Calculated properties

Within rev-vdW-DF2, a sheet of SnGeSSe (remark: doubtful) is found to have an ionisation energy of 4.6 eV.
An atomically thin sheet of chromic iodide was studied in r2SCAN meta-GGA, where its ionisation energy equals 6.2 eV.
The (010) surface of In2Ga3As4Sb (space group Cm) (8.4 Å film) was studied in DFT (PBEsol), where its ionisation energy equals 4.9 eV.
Within DFT-LDA, an atomically thin sheet of BiSbSe$_{2}$Te (space group R-3m, No. 166) (layer count 3) is found to have an ionisation energy of 5.5 eV.
Within DFT-LDA, a (010)-oriented SnSi$_{2}$Ge$_{3}$ surface (space group Imm2, No. 44) (6.1 Å thick hydrogen-passivated film) is found to have an ionisation energy of 4.1 eV.
Within DFT (PBEsol), the (010) surface of Pb3Se2Te (space group P21/m) (4.4 Å film) is found to have an ionisation energy of 4.8 eV.
The (010) surface of beta-PtI2 (space group P21/c) (8.5 Å film) was studied in DFT (PBE), where its ionisation energy equals 5.5 eV.
Within rVV10, a sheet of BN (space group P-6m2) (1 layer) is found to have an ionisation energy of 5.8 eV.
Within HSE06 hybrid DFT, the (11-20) surface of CuPt-ordered In2AsSb (space group R3m) (9.1 Å film) is found to have an ionisation energy of 5.1 eV.
Within revTPSS, a (001)-oriented stannic sulfide surface (space group Fd-3m, No. 227) (5.2 Å thick film) is found to have an ionisation energy of 6.0 eV. In experiments on SnS2 (2H polytype, hexagonal layered, P-3m1), the ionisation energy is 6.44 eV (single crystal, (001) face, 300 K, XPS valence band and secondary electron cut-off).
A thin film exposing the (100) face of magnesium metasilicate (thickness ≈ 10 Å, indices referred to the ordered cell) was studied in HSE06@PBE, where its ionisation energy equals 7.9 eV.
a (100)-oriented In$_{2}$AlSb$_{2}$As surface (space group Imm2, No. 44) (8.8 Å thick film) was studied in DFT (PBE), where its ionisation energy equals 4.6 eV.
Within PBE+SOC, a (110)-oriented cadmium monoxide surface (space group F-43m, No. 216) (7.2 Å thick film) is found to have an ionisation energy of 5.5 eV.
The (0001) surface of beta-Sn3N4 (space group P63/m) (8.6 Å film) was studied in DFT (PBEsol), where its ionisation energy equals 5.8 eV. As measured, Sn3N4 (Fd-3m) has an ionisation energy of 5.9 eV (film).
The (010) face of příbramite (copper antimony diselenide) (space group Pnma, No. 62) (6.1 Å thick film) was studied in DFT (PBE), where its ionisation energy equals 5.0 eV. Experimentally, CuSbSe2 (Pnma) has an ionisation energy of 4.88 eV (hydrazine solution-processed film).
a (110)-oriented lithium aluminum tetrafluoride surface (space group P-43m, No. 215) (11.7 Å thick film) was studied in vdW-DF-cx, where its ionisation energy equals 9.5 eV.
Within PW91, the (11-20) surface of SrAuBi (space group P63/mmc) (9.8 Å film) is found to have an ionisation energy of 3.9 eV.
The (001) surface of MgO (space group Fm-3m) (6.2 Å film) was studied in DFT-LDA, where its ionisation energy equals 5.5 eV. Experiment gives MgO (Fm-3m) an ionisation energy of 6.7 eV (MIES).
An atomically thin sheet of WSTe was studied in HSE06@PBE (remark: doubtful), where its ionisation energy equals 4.6 eV.
An atomically thin sheet of hafnium(IV) sulfide was studied in r2SCAN meta-GGA, where its ionisation energy equals 6.7 eV.
a (11-20)-oriented ordered Hg$_{0.5}$Zn$_{0.5}$Te surface (space group R3m, No. 160) (8.9 Å thick film) was studied in DFT (PBE), where its ionisation energy equals 5.0 eV.
Within PBE+rVV10L, an atomically thin sheet of Pt$_{2}$PBr (space group R3m, No. 160) (1 monolayer) (remark: doubtful) is found to have an ionisation energy of 5.6 eV.
a (11-20)-oriented InGaS$_{3}$ surface (space group R3c, No. 161) (12.7 Å thick film) was studied in DFT-LDA, where its ionisation energy equals 6.6 eV.
The (11-20) surface of B2NP (space group R3m) (8.7 Å film) was studied in r2SCAN meta-GGA, where its ionisation energy equals 5.0 eV.